Simulation summary

- Cs2PdCl4 in P4/mmm: HSEsol volume 36.3 Å³ per atom [observed: volume 36.76 Å³/atom (diffraction)]
- Zr2N in P2/m, monoclinic: r2SCAN volume 16.2 Å³ per atom
- Li2SiAs2 in C2/c, monoclinic: r2SCAN volume 20.1 Å³ per atom
- CrO2 in I4/m: PBE volume 11.8 Å³ per atom [observed: CrO2 (P42/mnm): volume 9.50 Å³/atom (diffraction)]
- Tl2IBr in R-3m, rhombohedral: r²SCAN+rVV10 volume 38.8 Å³ per atom
- Co5Be2B in I4/mmm, tetragonal: r2SCAN volume 8.9 Å³ per atom
- Y2Mn3P2O2 in Cmcm: r²SCAN+rVV10 volume 15.7 Å³ per atom
- RbY2AsS2 in P-3m1, trigonal: r²SCAN+rVV10 volume 26.2 Å³ per atom